At the PBEsol+DMFT level, Mo2 Nb1 O6 in P4_2/mnm (+1.5% biaxial strain in the (100) plane) shows a highest long-lived on-site d-electron moment in the paramagnetic (PM) phase of 0.386 μB, a maximum instantaneous local moment of a d shell of 1.688 μB and a quasiparticle mass renormalisation of 1.554. According to N12, Al7 P1 Sb6 in I-4m2 (remark: without LO-TO splitting) has a top zone-centre optical mode of 379 1/cm. At the DFT (r2SCAN) level, L12 PtCu3 (+3% uniaxial strain along [110]) shows a ρ_calc of 12.70 g/cm³, a nearest-neighbor distance averaged over all atoms of 2.597 Å, a shortest Cu–X distance (X in the first shell) of 2.597 Å, a distance from Cu to its farthest first-shell neighbor of 2.684 Å and an average strain perpendicular to the loading direction of -1.055 %. At the DFT (PBEsol) level, CuTlTe2 in I-42d (+2.25% shear strain between [100] and [001]) shows a calculated energy gap of 0.00 eV. In experiments on unstrained CuTlTe2 (phase not stated), the band gap is 0.9 eV. According to vdW-DF2, Au1 H3 K1 in I4/mmm has a ΔE_f of -0.32 eV per atom. At the SCAN0 level, Na3TaO4 in I-42m shows a calculated energy gap of 6.31 eV. At the DFT (PBEsol) level, Be3 Mg1 Se1 Te3 in R3m shows a ΔE_f of -0.55 eV per atom. According to PET-OMat-S (machine-learned potential), MgNi4Ga3 in R-3m has a G_Hill of 44.12 GPa, an aggregate Young's modulus Y (VRH) of 119.1 GPa, a stiffness matrix element C11 of 225.9 GPa, a stiffness matrix element C12 of 103.6 GPa, a stiffness matrix element C13 of 75.53 GPa and a stiffness matrix element C33 of 231.1 GPa. According to DFT (r2SCAN), Cu1 Fe4 V4 Zn3 in I4mm (remark: doubtful) has a volume of 12.5 A^3/atom. At the DFT (PBEsol) level, Ag7 In2 in P-3m1 shows a volume of 17.7 A^3/atom. At the hybrid DFT (HSE06) level, Ga4 Hf1 Ti1 Zr4 in P4/m shows a ΔE_f of -0.61 eV per atom. According to hybrid DFT (HSE06), Br2 I4 Nb1 Tl2 in I4/mmm (remark: doubtful: a missing or small moment may come from starting with too little spin, or none) has a calculated energy gap of 0.00 eV. At the DSH level, Mg2 N3 Ta1 in C2/m shows a calculated energy gap of 2.45 eV. According to DD-RSH-CAM, wurtzite GaP in P63mc (at 6 GPa) has a calculated E_g (direct) of 2.394 eV. In experiments on GaP (P63mc), the band gap is 2.19 eV (nanostructure, film, 10 K, photoluminescence excitation). At the DFT (r2SCAN) level, As4 Ga5 In1 P2 in P3m1 shows a ΔE_f of -0.42 eV per atom. According to mBJ, C1 N1 Na1 O1 in R3m has a directional harmonic mean hole mass ⟨1/m_h*⟩⁻¹ of 3.617 m0. According to PET-MAD-S 1.6 (machine-learned potential), Ag1 Au4 Pd1 in C2/m (remark: without LO-TO splitting) has a top zone-centre optical mode of 155 1/cm. At the PET-OMat-S (machine-learned potential) level, TaVAl6 in Cmmm (+2% biaxial strain in the (010) plane) shows a volume of 15.9 A^3/atom. According to WC, L10 NiPt in P4/mmm has a volume of 12.9 A^3/atom. At the DFT (r2SCAN) level, Bi1 Rb2 S4 Y1 in P2/m shows an aggregate shear-wave velocity V_S of 2.458 km s⁻¹ and a Debye temperature derived from elastic moduli of 267.1 K. At the PET-MAD-S 1.6 (machine-learned potential) level, B4 Cr3 in Immm (-0.8% uniaxial strain along [001]) shows a strain energy per atom of 0.857 meV per atom and an applied uniaxial stress (σ > 0 for tension) of -4.374 GPa. At the BEEF-vdW level, Mn1 Nb5 Pt4 in P4/mmm (remark: doubtful: it includes the strain energy of another functional's geometry) shows a ΔE_f of -0.46 eV per atom. According to DFT (r2SCAN), Ge4 Ir1 in P3_121 has a volume of 17.5 A^3/atom. According to HSE06+D3(BJ), fluorite-type GeO2 has a calculated E_g (direct) of 3.113 eV. Experimentally, GeO2 (rutile, P42/mnm) has a band gap of 4.68 eV. According to DFT (r2SCAN), C2 Mo3 N2 Nb1 in R-3m has a volume of 10.5 A^3/atom. According to hybrid DFT (HSE06), ThRhSb in F-43m has an electron band mass of 0.31 m0. At the HSE06+D3(BJ) level, Ag1 O5 Se2 in C2/c (-1.5% biaxial strain in the (001) plane) shows a calculated energy gap of 0.00 eV. According to DFT-LDA, Au3 Ga1 in Immm (remark: doubtful: it includes the strain energy of another functional's geometry) has a ΔE_f of -0.10 eV per atom. According to DFT (PBEsol), CaZr2Mo in P4/mmm has a near-Fermi-level density of states (DOS, window half-width ≈ 0.2 eV) of 0.975 states/eV per atom and a mean Fermi speed of 2.434 10⁵ m/s. At the DFT (PBEsol) level, Al5 Co1 Ni1 Ti4 in Pm (-1% biaxial strain in the (010) plane) shows a volume of 14.9 A^3/atom. At the PET-OMat-S (machine-learned potential) level, Al1 In1 Li2 S1 Se3 in P1 shows a ΔE_f of -1.02 eV per atom. At the DFT (r2SCAN) level, Ge1 Os1 in P2_13 shows a ρ_calc of 14.78 g/cm³, a nearest-neighbor distance averaged over all atoms of 2.438 Å, an a-axis lattice constant of 4.907 Å and a mean Os-site bond distance (CN = 13) of 2.811 Å.